First-principles data

compound & symmetry & system & theory & remark & result & observed \\
\hline
MgMnPt2N & P4/mmm & - & MACE-MPA-0 (machine-learned potential) & not the ground state & elastic tensor component C$_{44}$ 46.14 GPa; polycrystalline Poisson's ratio ν (Hill average) 0.345; polycrystalline P-wave velocity 4.226 km s⁻¹; polycrystalline transverse sound velocity 2.057 km s⁻¹; θ$_{D}$ from the mean sound velocity 286.4 K & - \\
Nb2V3N5 & P-6m2 & - & PET-OMat-S (machine-learned potential) & - & elastic tensor component C$_{44}$ 201.1 GPa; polycrystalline Poisson's ratio ν (Hill average) 0.220; polycrystalline P-wave velocity 9.507 km s⁻¹; polycrystalline transverse sound velocity 5.699 km s⁻¹; θ$_{D}$ from the mean sound velocity 881.4 K & - \\
TiRuNiSi$_{3}$ & R3m & - & PET-OMat-S (machine-learned potential) & - & elastic tensor component C$_{44}$ 68.32 GPa; polycrystalline Poisson's ratio ν (Hill average) 0.371; polycrystalline P-wave velocity 6.359 km s⁻¹; polycrystalline transverse sound velocity 2.876 km s⁻¹; θ$_{D}$ from the mean sound velocity 392.5 K & - \\
CoPt5 & P4/mmm & - & MACE-MPA-0 (machine-learned potential) & - & elastic tensor component C$_{44}$ 78.09 GPa; polycrystalline Poisson's ratio ν (Hill average) 0.371; polycrystalline P-wave velocity 4.297 km s⁻¹; polycrystalline transverse sound velocity 1.946 km s⁻¹; θ$_{D}$ from the mean sound velocity 264.7 K & - \\
ordered ZnS$_{0.25}$Se$_{0.75}$ & P3m1 & - & PET-OMat-S (machine-learned potential) & - & elastic tensor component C$_{44}$ 24.01 GPa; polycrystalline Poisson's ratio ν (Hill average) 0.291; polycrystalline P-wave velocity 4.428 km s⁻¹; polycrystalline transverse sound velocity 2.403 km s⁻¹; θ$_{D}$ from the mean sound velocity 281.7 K & - \\
V$_{2}$PtAuNi$_{8}$ & P$\bar{4}$m2 & - & MACE-MPA-0 (machine-learned potential) & - & elastic tensor component C$_{44}$ 102.6 GPa; polycrystalline Poisson's ratio ν (Hill average) 0.314; polycrystalline P-wave velocity 5.657 km s⁻¹; polycrystalline transverse sound velocity 2.947 km s⁻¹; θ$_{D}$ from the mean sound velocity 425.5 K & - \\
ordered Ga$_{0.5}$Al$_{0.5}$Ni & Fm$\bar{3}$m & - & DFT-PBEsol & - & elastic tensor component C$_{44}$ 115.3 GPa; polycrystalline Poisson's ratio ν (Hill average) 0.342 & - \\
IrPtNiGa & P4/nmm & - & MACE-MPA-0 (machine-learned potential) & - & elastic tensor component C$_{44}$ 88.08 GPa; polycrystalline Poisson's ratio ν (Hill average) 0.361; polycrystalline P-wave velocity 4.472 km s⁻¹; polycrystalline transverse sound velocity 2.088 km s⁻¹; θ$_{D}$ from the mean sound velocity 292.1 K & - \\
Ru$_{2}$VO$_{6}$ & P4$_{2}$/mnm & - & PET-OMat-S (machine-learned potential) & doubtful: it relaxed to a cell whose proportions differ from the given one's by over 8% & elastic tensor component C$_{44}$ 111.3 GPa; polycrystalline Poisson's ratio ν (Hill average) 0.300; polycrystalline P-wave velocity 7.594 km s⁻¹; polycrystalline transverse sound velocity 4.059 km s⁻¹; θ$_{D}$ from the mean sound velocity 614.3 K & - \\
ordered Mg$_{0.25}$Hg$_{0.75}$S$_{0.75}$Te$_{0.25}$ & P3m1 & - & PET-OMat-S (machine-learned potential) & - & elastic tensor component C$_{44}$ 13.64 GPa; polycrystalline Poisson's ratio ν (Hill average) 0.349; polycrystalline P-wave velocity 3.194 km s⁻¹; polycrystalline transverse sound velocity 1.540 km s⁻¹; θ$_{D}$ from the mean sound velocity 169.2 K & - \\
AlIn5P6 & P31m & - & PET-MAD-S 1.6 (machine-learned potential) & - & elastic tensor component C$_{44}$ 27.26 GPa; polycrystalline Poisson's ratio ν (Hill average) 0.290; empirically estimated Vickers hardness 4.964 GPa; polycrystalline P-wave velocity 5.024 km s⁻¹; polycrystalline transverse sound velocity 2.734 km s⁻¹; θ$_{D}$ from the mean sound velocity 311.5 K & - \\
FePtGa$_{2}$ & P4/mmm & - & SevenNet-0 (machine-learned potential) & - & elastic tensor component C$_{44}$ 25.73 GPa; polycrystalline Poisson's ratio ν (Hill average) 0.407; polycrystalline P-wave velocity 3.559 km s⁻¹; polycrystalline transverse sound velocity 1.409 km s⁻¹; θ$_{D}$ from the mean sound velocity 196.4 K & - \\
LiCu$_{3}$ & Pm$\bar{3}$m & - & DFT-PBEsol & - & elastic tensor component C$_{44}$ 68.77 GPa; polycrystalline Poisson's ratio ν (Hill average) 0.328; polycrystalline P-wave velocity 4.816 km s⁻¹; polycrystalline transverse sound velocity 2.438 km s⁻¹; θ$_{D}$ from the mean sound velocity 359.6 K & - \\
CdSiCl$_{6}$ & R$\bar{3}$ & - & SevenNet-0+D3(BJ) (machine-learned potential) & - & elastic tensor component C$_{44}$ 11.14 GPa; polycrystalline Poisson's ratio ν (Hill average) 0.303; polycrystalline P-wave velocity 3.778 km s⁻¹; polycrystalline transverse sound velocity 2.008 km s⁻¹; θ$_{D}$ from the mean sound velocity 237.1 K & - \\
Zr$_{3}$TaCr$_{8}$ & R3m & - & SevenNet-0 (machine-learned potential) & - & elastic tensor component C$_{44}$ 25.02 GPa; polycrystalline Poisson's ratio ν (Hill average) 0.440; polycrystalline P-wave velocity 5.307 km s⁻¹; polycrystalline transverse sound velocity 1.740 km s⁻¹; θ$_{D}$ from the mean sound velocity 239.7 K & - \\
strontium digallide & P6/mmm & - & PET-OMAD-S (machine-learned potential) & - & elastic tensor component C$_{44}$ 24.90 GPa; polycrystalline Poisson's ratio ν (Hill average) 0.222; polycrystalline P-wave velocity 3.886 km s⁻¹; polycrystalline transverse sound velocity 2.322 km s⁻¹; θ$_{D}$ from the mean sound velocity 261.6 K & - \\
MnGe$_{2}$ & I4/mmm & - & HISS & doubtful & elastic tensor component C$_{44}$ 16.27 GPa; polycrystalline Poisson's ratio ν (Hill average) 0.332; polycrystalline P-wave velocity 3.830 km s⁻¹; polycrystalline transverse sound velocity 1.920 km s⁻¹; θ$_{D}$ from the mean sound velocity 247.1 K & - \\
CoRu8 & I4/mmm & - & GFN1-xTB (tight binding) & - & elastic tensor component C$_{44}$ 184.2 GPa; polycrystalline Poisson's ratio ν (Hill average) 0.237; polycrystalline P-wave velocity 5.837 km s⁻¹; polycrystalline transverse sound velocity 3.426 km s⁻¹; θ$_{D}$ from the mean sound velocity 473.9 K & - \\
MoNi8 & I4/mmm & - & PET-OMat-S (machine-learned potential) & - & elastic tensor component C$_{44}$ 130.3 GPa; polycrystalline Poisson's ratio ν (Hill average) 0.307; polycrystalline P-wave velocity 5.989 km s⁻¹; polycrystalline transverse sound velocity 3.160 km s⁻¹; θ$_{D}$ from the mean sound velocity 470.1 K & - \\
TaW$_{2}$N$_{3}$ & R32 & at the lattice parameters of TaV$_{2}$N$_{3}$ & PET-MAD-S 1.6 (machine-learned potential) & - & elastic tensor component C$_{44}$ 239.6 GPa; polycrystalline Poisson's ratio ν (Hill average) 0.307; polycrystalline P-wave velocity 7.001 km s⁻¹; polycrystalline transverse sound velocity 3.691 km s⁻¹; θ$_{D}$ from the mean sound velocity 582.6 K & - \\
Cs2MoBr5I & I4mm & - & SevenNet-l3i5 (machine-learned potential) & - & elastic tensor component C$_{44}$ 4.21 GPa; polycrystalline Poisson's ratio ν (Hill average) 0.300; polycrystalline P-wave velocity 1.712 km s⁻¹; polycrystalline transverse sound velocity 0.916 km s⁻¹; θ$_{D}$ from the mean sound velocity 89.58 K & - \\
Nb4Mn4Ni4Tl3Ga & P-43m & - & DFT-PBEsol & not the ground state & elastic tensor component C$_{44}$ 75.51 GPa; largest single-site spin moment (m$_{max}$) 1.747 μB; polycrystalline Poisson's ratio ν (Hill average) 0.325 & - \\
Lu$_{3}$RhO & R$\bar{3}$c & - & PET-OMat-S (machine-learned potential) & - & elastic tensor component C$_{44}$ 46.51 GPa; polycrystalline Poisson's ratio ν (Hill average) 0.319; polycrystalline P-wave velocity 3.724 km s⁻¹; polycrystalline transverse sound velocity 1.920 km s⁻¹; θ$_{D}$ from the mean sound velocity 240.7 K & - \\
Mg4PdZn2 & R-3m & - & MACE-MPA-0 (machine-learned potential) & - & elastic tensor component C$_{44}$ 25.40 GPa; polycrystalline Poisson's ratio ν (Hill average) 0.275; polycrystalline P-wave velocity 4.497 km s⁻¹; polycrystalline transverse sound velocity 2.506 km s⁻¹; θ$_{D}$ from the mean sound velocity 312.3 K & - \\
Y$_{2}$AgZn$_{4}$Ga$_{3}$ & P$\bar{4}$m2 & - & PET-OMat-S (machine-learned potential) & - & elastic tensor component C$_{44}$ 38.34 GPa; polycrystalline Poisson's ratio ν (Hill average) 0.317; polycrystalline P-wave velocity 4.167 km s⁻¹; polycrystalline transverse sound velocity 2.158 km s⁻¹; θ$_{D}$ from the mean sound velocity 270.4 K & - \\
CaRh$_{5}$ & P6/mmm & - & PET-OMat-S (machine-learned potential) & - & elastic tensor component C$_{44}$ 51.76 GPa; polycrystalline Poisson's ratio ν (Hill average) 0.318; polycrystalline P-wave velocity 5.168 km s⁻¹; polycrystalline transverse sound velocity 2.670 km s⁻¹; θ$_{D}$ from the mean sound velocity 344.9 K & - \\
TiPd7 & P-6m2 & - & EAM (force field) & - & elastic tensor component C$_{44}$ 31.40 GPa; polycrystalline Poisson's ratio ν (Hill average) 0.384; polycrystalline P-wave velocity 4.575 km s⁻¹; polycrystalline transverse sound velocity 1.983 km s⁻¹; θ$_{D}$ from the mean sound velocity 268.7 K & - \\
barium zirconate & R$\bar{3}$ & at the lattice parameters of SrZrO$_{3}$ & DFT-PBEsol & - & elastic tensor component C$_{44}$ 41.92 GPa; polycrystalline Poisson's ratio ν (Hill average) 0.336; polycrystalline P-wave velocity 5.498 km s⁻¹; polycrystalline transverse sound velocity 2.731 km s⁻¹; θ$_{D}$ from the mean sound velocity 372.4 K & unstrained BaZrO3 (Pm-3m): Poisson's ratio 0.237 (polycrystal, 96% dense, 298 K), Debye temperature 544 K (from elastic constants, ultrasonic pulse echo) \\
MgTiIrAl & F-43m & - & DFT-PBEsol & - & elastic tensor component C$_{44}$ 123.4 GPa; polycrystalline Poisson's ratio ν (Hill average) 0.293; polycrystalline P-wave velocity 5.668 km s⁻¹; polycrystalline transverse sound velocity 3.065 km s⁻¹; θ$_{D}$ from the mean sound velocity 414.2 K & - \\
MgIrRhAl & F-43m & - & SOGGA & - & elastic tensor component C$_{44}$ 119.8 GPa; polycrystalline Poisson's ratio ν (Hill average) 0.259; polycrystalline P-wave velocity 5.703 km s⁻¹; polycrystalline transverse sound velocity 3.253 km s⁻¹; θ$_{D}$ from the mean sound velocity 450.0 K & - \\